Na3Sm2(BO3)3 [Ima2, orthorhombic] was studied in r2SCAN meta-GGA, where its mass per unit volume equals 4.61 g/cm³ and its formation energy ΔE_cp relative to the most competing phases equals -6 meV per atom.
SrHgBiH [P3m1, trigonal] was studied in r2SCAN meta-GGA, where its mass per unit volume equals 8.19 g/cm³, its cohesive energy E_c equals 2.19 eV per atom and its N(E_F) equals 0.002 per eV per atom.
K5(NO2)(OH)4 [P1, triclinic] was studied in HSE06+D3, where its calculated minimum direct energy gap equals 4.22 eV, its mass per unit volume equals 2.22 g/cm³ and its formation energy ΔE_cp relative to the most competing phases equals 25 meV per atom.
Heusler YPd2Pb [Fm-3m] was studied in r2SCAN meta-GGA, where its heat of formation equals -0.74 eV per atom.
BaAgBi [P63/mmc] was studied in r2SCAN meta-GGA, where its V/N equals 33.5 Å^3/atom. When BaAgBi (P63/mmc) is measured, the volume is 32.39 Å³/atom (diffraction).
Within r2SCAN meta-GGA, La3MgAlSe7 [P63] is found to have a magnetic moment per atom of 0.00 μ_B/atom.
Within r2SCAN+rVV10, averaged at 300 K, GaSe [C2/m] is found to have an average effective mass of holes of 0.33 m_e. As measured, GaSe (phase not stated) has a hole mass of 0.5 m_e (density-of-states, approximate value, p-type, Hall constant).
Li2BaSrBi2 [P-3m1, trigonal] was studied in r2SCAN meta-GGA, where its high-frequency dielectric constant ε_∞ (r2SCAN) equals 9.94.